Computed values

According to r2SCAN meta-GGA, PVO4 (Cmcm) has a largest atomic spin magnetic moment of 1.835 μB. In the lab, it shows an ordered moment of 0.8 μB (for V, 2 K, neutron powder diffraction).
According to r2SCAN+rVV10, tetragonal BiFeO3 (+1.5% uniaxial strain along [100]) has a unit-cell parameter c of 4.662 angstrom, a theoretical density of 7.999 g/cc, an average nearest-neighbor distance of 1.984 angstrom, a shortest bond length from Fe to its first coordination sphere of 1.833 angstrom, a maximum first-shell bond length around iron of 1.988 angstrom and an avg. transverse strain ε_T of -0.573 %. In the lab, unstrained BiFeO3 (R3c) shows a density of 8.37 g/cm³.